First-principles data

Ba6Se8Zr (space group No. 225) was studied in DFT (r2SCAN), where its cell volume per atom equals 37.0 Å^3/atom.
half-Heusler TiPtGe (space group F-43m) was studied in DFT (r2SCAN), where its cell volume per atom equals 17.6 Å^3/atom.
AsMgNa (space group No. 129) was studied in DFT-PBEsol, where its cell volume per atom equals 22.8 Å^3/atom. In the lab, it shows a volume of 23.26 Å³/atom (diffraction).
Within MS-B86bl, CdCu2O4Zn (space group No. 111) is found to have a cell volume per atom of 12.0 Å^3/atom.
zinc-blende ZnO (-2.4% axial strain in the [110] direction) was studied in DFT (r2SCAN), where its cell volume per atom equals 11.7 Å^3/atom. Measurements on unstrained ZnO (P63mc) find a volume of 11.90 Å³/atom (298 K, diffraction).
InGa2P3 (space group I-4m2) (+2.4% biaxial strain in the (001) plane) was studied in DFT-PBEsol, where its cell volume per atom equals 22.3 Å^3/atom.
Within DFT (r2SCAN), NaIn2I3 (space group Immm) is found to have a cell volume per atom of 39.8 Å^3/atom.
Within PET-OMat-S (machine-learned potential), Nb2Ge3 (space group I4/mmm) is found to have a cell volume per atom of 16.8 Å^3/atom.
MoW3 (space group Immm) (+2% biaxial strain in the (010) plane) was studied in DFT (r2SCAN), where its cell volume per atom equals 16.2 Å^3/atom.
Within optB88-vdW, indium monosulfide (space group No. 166) is found to have a cell volume per atom of 27.1 Å^3/atom. As measured, InS (Pnnm) has a volume of 23.29 Å³/atom (diffraction).
Within MACE-MPA-0 (machine-learned potential), Rb2BiIO6 (space group Fm-3m) is found to have a cell volume per atom of 15.9 Å^3/atom.
Within PET-OMat-S (machine-learned potential), Ba2Br6KNa (space group No. 146) (under biaxial strain of +1.5% in the (0001) plane) is found to have a cell volume per atom of 41.7 Å^3/atom.
Within DFT (LDA), Al2As3Ga (space group No. 71) is found to have a cell volume per atom of 18.0 Å^3/atom.
CuFMgTe (space group No. 129) was studied in DFT (r2SCAN), where its cell volume per atom equals 16.7 Å^3/atom.
Cd3S3TeZn (space group No. 156) was studied in Stillinger-Weber (force field), where its cell volume per atom equals 25.4 Å^3/atom.
Within DFT (LDA), In2Mg6N (space group No. 225) is found to have a cell volume per atom of 18.2 Å^3/atom.